Computed values

Crystal; Symmetry; expt.; Method; Remark; Result
alpha-TeO2; P41212; refractive index 2.26 (at 633 nm), size of the birefringence 0.16 (paratellurite, single crystal, at 589 nm); LDA; of the electrons alone, at long wavelengths; "refractive index 2.48; Δn 0.177"
MoI2; Cmce; volume 34.64 Å³/atom (diffraction); RPBE; it relaxed far from the starting structure; average volume per atom 46.7 Å³/atom
Ba2BiInS5; Cmc2_1, #36; a = 4.253, b = 18.252, c = 12.685 Å (293 K, diffraction, on the paper's own axes); revPBE+D3; -; "a-axis lattice constant 4.151 Å; b-axis length 18.147 Å; unit cell dimension c 12.695 Å"
SmRh2; Fd-3m; formation enthalpy -196.5 kJ/mol (direct synthesis calorimetry at 1273 K); revPBE; -; formation enthalpy -0.68 eV per atom
monoclinic thallium gallium diselenide; -; volume 28.00 Å³/atom (diffraction); r2SCAN+rVV10; -; average volume per atom 27.7 Å³/atom
LaV2Al20; Fd-3m, #227; a = 14.622 Å (diffraction); AM05; -; a-axis lattice constant 14.471 Å
Tl-2212 (Tl-2212); -; -; BEEF-vdW; -; μ_spin(Cu) 0.00 μ_B
red bronze KMo3O9; -; -; HSE; -; theoretical energy gap 1.12 eV
Sc2Al; P6_3/mmc, #194; -; optB88-vdW; -; average volume per atom 21.0 Å³/atom
CeIn3; Pm-3m, #221; ordered moment 0.6 μB (for Ce, neutron scattering); BEEF-vdW; -; μ_spin(Ce) 1.01 μ_B
half-Heusler ErPdSb; -; Young's modulus 123 GPa (half-Heusler, polycrystal, spark plasma sintered, PEM); HSE; -; "G_iso 50.7 GPa; isotropic Young's modulus 130 GPa; Poisson's ratio of a randomly oriented polycrystal 0.281; C11 157 GPa; C12 69.7 GPa; C13 69.7 GPa"
B2 YMg; -; a = 3.8 Å (cubic, phase in as-cast multiphase Mg-Ca-Mn-Zr-Y alloy, XRD); rVV10; -; a-axis lattice constant 3.788 Å
NaCl-type strontium sulfide; -; smallest direct gap 4.83 eV (NaCl structure, 2 K, at X); PBE0; -; theoretical lowest direct bandgap 4.69 eV
cotunnite-type calcium hydride; Pnma, #62; -; revTPSS; -; theoretical lowest direct bandgap 4.23 eV
barium manganite; P6_3mc, #186; a = 5.7, c = 4.816 Å (powder X-ray diffraction); revPBE; -; "a-axis lattice constant 5.825 Å; unit cell dimension c 4.891 Å"
CrF2; P21/c; a = 3.505 Å (diffraction cell quoted from ICSD 31827, on the paper's own axes); r2SCAN-L; -; "a-axis lattice constant 3.638 Å; b-axis length 4.653 Å; unit cell dimension c 5.496 Å; angle between the a and c axes 120.97 °"